Computed values

At the DFT (PBEsol) level, MoReTe4 (P-6m2) shows a magnetic moment of 0.08 μ_B/atom.
At the DFT (PBEsol) level, Fe1 Ni3 (R-3m, no. 166) (under uniaxial strain of -3.6% in the [0001] direction) shows a magnetic moment of 1.08 μ_B/atom. In experiments on unstrained Fe1 Ni3 (Pm-3m), the saturation moment per atom is 1.183 μB (magnetic induction).
According to PBE+U, F6 Fe1 Li1 Tl2 (P-3m1, no. 164) has a magnetic moment of 0.50 μ_B/atom.
At the HSEsol level, K4CrPtF12 (R-3m) (+1% biaxial strain in the (0001) plane) shows a magnetic moment of 0.11 μ_B/atom.